Calculated properties

| Crystal | Symmetry | Functional | B_0 [GPa] | experimental value |
|---|---|---|---|---|
| pseudowollastonite-type SrSiO3 | - | r2SCAN | 80 | SrSiO3 (Pm-3m): bulk modulus = 211 GPa (diamond-anvil cell P-V data) |
| Ca3CdSe4 | P-43m | r²SCAN+rVV10 | 40 | - |